DFT results

Ce1 Mg1 Sn1 (I4/mmm, tetragonal), (100)-plane biaxial strain: +1% / DFT (PBEsol) / unit-cell parameter c 16.26 Å / density 5.891 g/cc / average nearest-neighbor distance 3.118 Å / shortest Sn–neighbor distance in the first coordination shell 3.076 Å / largest Sn–ligand distance in the first coordination shell 3.239 Å / strain perpendicular to the (100) plane -0.758 %
Cl6 Cu1 Na2 Rh1 (R3, rhombohedral) / hybrid DFT (HSE06) (remark: doubtful: two programs disagree under PBEsol) / unit-cell parameter c 18.76 Å
Ni2In-type MnCoGe, (10-10)-plane biaxial strain: +0.8% / DFT (r2SCAN) / unit-cell parameter c 5.367 Å / density 8.033 g/cc / average nearest-neighbor distance 2.456 Å / shortest Ge–neighbor distance in the first coordination shell 2.342 Å / largest Ge–ligand distance in the first coordination shell 2.717 Å / strain perpendicular to the (10-10) plane -0.568 % [observed: unstrained MnCoGe (P63/mmc): a = 4.067, c = 5.284 Å (neutron diffraction)]
copper(I) sulfide (Cmcm, orthorhombic) / DFT (PBEsol) (remark: doubtful) / unit-cell parameter c 6.986 Å
Ga2 Hf1 Mg1 O6 (R3, rhombohedral), +2.4% uniaxial strain parallel to [11-20] / DFT (r2SCAN) / unit-cell parameter c 13.71 Å / density 6.878 g/cc / average nearest-neighbor distance 1.950 Å / shortest Hf–neighbor distance in the first coordination shell 2.027 Å / largest Hf–ligand distance in the first coordination shell 2.165 Å / mean transverse strain ε_trans -0.727 %
Au1 K1 Se2 (P4/mbm, tetragonal), (100)-plane biaxial strain: -1% / DFT (r2SCAN) / unit-cell parameter c 3.657 Å / density 5.924 g/cc / average nearest-neighbor distance 2.728 Å / shortest K–neighbor distance in the first coordination shell 3.453 Å / largest K–ligand distance in the first coordination shell 3.922 Å / strain perpendicular to the (100) plane 0.868 % [observed: unstrained Au1 K1 Se2 (P4/mbm): a = 7.699, c = 3.665 Å (diffraction)]
FeS (P4/nmm), -2% uniaxial strain along [100] / r2SCAN+D3(BJ) / unit-cell parameter c 4.999 Å / density 4.659 g/cc / average nearest-neighbor distance 2.134 Å / shortest Fe–neighbor distance in the first coordination shell 2.134 Å / largest Fe–ligand distance in the first coordination shell 2.151 Å / mean transverse strain ε_trans 0.841 % [observed: unstrained FeS (mackinawite, P4/nmm): c = 5.041 Å, density 4.3 g/cm³ (natural mineral, minor Ni, calculated from X-ray cell)]
Al1 Ga1 N2 (P3m1, trigonal), (10-10)-plane biaxial strain: -2.4% / DFT (r2SCAN) / unit-cell parameter c 4.974 Å / density 4.904 g/cc / average nearest-neighbor distance 1.882 Å / shortest Ga–neighbor distance in the first coordination shell 1.914 Å / largest Ga–ligand distance in the first coordination shell 1.937 Å / strain perpendicular to the (10-10) plane 1.536 %
Ge1 S2 Se6 Sn3 (P3m1, trigonal), -1.2% uniaxial strain parallel to [1-100] / r2SCAN+D3(BJ) / unit-cell parameter c 24.61 Å / density 5.466 g/cc / average nearest-neighbor distance 2.614 Å / shortest Sn–neighbor distance in the first coordination shell 2.576 Å / largest Sn–ligand distance in the first coordination shell 2.686 Å / mean transverse strain ε_trans 0.318 %
Cl2 F2 La2 Se1 (R-3m, rhombohedral), +2.4% uniaxial strain parallel to [1-100] / r2SCAN+D3(BJ) / unit-cell parameter c 30.94 Å / density 4.858 g/cc / average nearest-neighbor distance 2.682 Å / shortest La–neighbor distance in the first coordination shell 2.420 Å / largest La–ligand distance in the first coordination shell 2.474 Å / mean transverse strain ε_trans -0.856 %
tetragonal rutile tin dioxide, (100)-plane biaxial strain: -1% / DFT (r2SCAN) / unit-cell parameter c 3.176 Å / density 6.920 g/cc / average nearest-neighbor distance 2.061 Å / shortest O–neighbor distance in the first coordination shell 2.061 Å / largest O–ligand distance in the first coordination shell 2.062 Å / strain perpendicular to the (100) plane 1.286 % [observed: unstrained SnO2 (P42/mnm): a = 4.738, c = 3.187 Å (diffraction), density 6.95 g/cm³ (298 K)]
lithium niobite (LiNbO2), (10-10)-plane biaxial strain: +2% / DFT (r2SCAN) / unit-cell parameter c 10.64 Å / density 5.563 g/cc / average nearest-neighbor distance 2.118 Å / shortest Li–neighbor distance in the first coordination shell 2.115 Å / largest Li–ligand distance in the first coordination shell 2.170 Å / strain perpendicular to the (10-10) plane -0.694 % [observed: unstrained LiNbO2 (P63/mmc): a = 2.921, c = 10.459 Å (diffraction)]